Calculated properties

VOF3 (space group Pnc2) (biaxially strained by +0.75% in the (100) plane) was studied in PBE+D3(BJ), where its volume equals 14.0 Å^3/atom. As measured, unstrained VOF3 (P21/c) has a volume of 13.02 Å³/atom (183 K, diffraction).

Within PET-MAD-S 1.6 (machine-learned potential), γ-TiCu is found to have a volume of 14.1 Å^3/atom. Experimentally, TiCu (P4/nmm) has a volume of 14.22 Å³/atom (diffraction).

Within rVV10, AlB2N2P (space group Cm) is found to have a volume of 13.7 Å^3/atom.

lanthanum gallium aluminum oxide (La2GaAlO6) (space group C2/m) was studied in LDA, where its volume equals 11.0 Å^3/atom.